First-principles data

Co2 Ni2 Pd1 Pt1 (P3m1, trigonal), -1.6% uniaxial strain along [0001] by PBEsol → volume 12.1 Å³ per atom
Co3 Mn1 (Pm3̄m, cubic) by r²SCAN+rVV10 → volume 11.6 Å³ per atom
Cu1 Ge2 (I4/mcm, tetragonal), started as I4/mcm by PBE → volume 16.8 Å³ per atom
S1 Sn3 Te2 (I4/mmm, tetragonal) by PBEsol → volume 28.7 Å³ per atom
Hg1 Mg1 Te3 Zn1 (Imm2, orthorhombic), -1% uniaxial strain along [010] by PBEsol → volume 31.7 Å³ per atom
Al1 As3 In2 (P3m1, trigonal) by PBE+D3 → volume 26.8 Å³ per atom
bcc Na by PBE → volume 37.0 Å³ per atom [measured: volume 39.49 Å³/atom (293 K, diffraction)]
Au1 Cu1 Te2 (R3̄m, rhombohedral) by PET-OMat-S (machine-learned potential) → volume 22.5 Å³ per atom
Cd2 Se1 Te1 (R3̄m, rhombohedral) by LDA → volume 23.6 Å³ per atom
Mo1 N2 Ti1 (P6̄, hexagonal) by PET-OMat-S (machine-learned potential) → volume 10.5 Å³ per atom
C1 Ge1 Hf1 Sn1 (P3m1, trigonal) by PBEsol → volume 19.2 Å³ per atom
CaSnO2 (P4mm) by LDA → volume 16.5 Å³ per atom
cubic ZrC by SCAN → volume 13.0 Å³ per atom [measured: volume 12.98 Å³/atom (298 K, diffraction)]
Co3 Rh1 (Cmmm, orthorhombic), -0.8% biaxial strain in the (010) plane by PBE → volume 11.8 Å³ per atom
Si1 Sn1 (Pmm2, orthorhombic) by LDA → volume 25.7 Å³ per atom
SnSi3C2Ge2 (Pm), at 20 GPa by rev-vdW-DF2 → volume 13.9 Å³ per atom
Ge1 Ni4 Si3 (R3, rhombohedral), +0.5% biaxial strain in the (0001) plane by SevenNet-l3i5 (machine-learned potential) → volume 11.9 Å³ per atom
trigonal LiNbO₃, +2% uniaxial strain along [11-20] by PBEsol → volume 10.6 Å³ per atom [measured: unstrained LiNbO3 (R3c): volume 10.62 Å³/atom (300 K, diffraction)]
Al1 As2 In2 Sb1 (Imm2, orthorhombic) by PBEsol → volume 28.4 Å³ per atom
Ga1 N2 Sc1 (Pmmn, orthorhombic) by PET-OMat-S (machine-learned potential) → volume 10.7 Å³ per atom
Ge2 Si1 Sn1 (R3m, rhombohedral), +1% biaxial strain in the (0001) plane by GFN1-xTB (tight binding) → volume 25.7 Å³ per atom
Hg1 S1 Te1 Zn1 (R3m, rhombohedral), at 4 GPa by Stillinger-Weber (force field) → volume 25.2 Å³ per atom
Cl6 Cs1 K1 Te1 (F4̄3m, cubic) by vdW-DF-C09 → volume 27.8 Å³ per atom
cubic perovskite BaFeO₃, no spin by PBEsol → volume 11.5 Å³ per atom [measured: BaFeO3 (R3m): volume 13.08 Å³/atom (293 K, diffraction)]
γ-CuI (F-43m), started as zinc blende by PET-OMat-S+D3(BJ) (machine-learned potential) → volume 26.4 Å³ per atom [measured: volume 27.74 Å³/atom (diffraction)]
1T-PtSe₂ by LDA → volume 19.2 Å³ per atom [measured: volume 20.18 Å³/atom (diffraction)]
KOs2S6 (Fd-3m), at 8 GPa by r2SCAN → volume 20.8 Å³ per atom
CoFe2 (Fmmm) by MEAM (force field) → volume 11.5 Å³ per atom
Mo2 S7 Se1 W2 (Pm, monoclinic), -1.6% biaxial strain in the (001) plane by GFN1-xTB (tight binding) (remark: doubtful: it relaxed to a cell whose proportions differ from the given one's by over 8%) → volume 17.1 Å³ per atom
Co1 Rh1 (R3̄m, rhombohedral), -0.8% uniaxial strain along [0001] by MACE-MPA-0 (machine-learned potential) → volume 12.9 Å³ per atom
Ba2 F12 Ge1 Sn1 (C2/m, monoclinic) by PBEsol → volume 14.4 Å³ per atom
N2 Nb1 Ta1 (Imm2, orthorhombic) by PBE → volume 10.9 Å³ per atom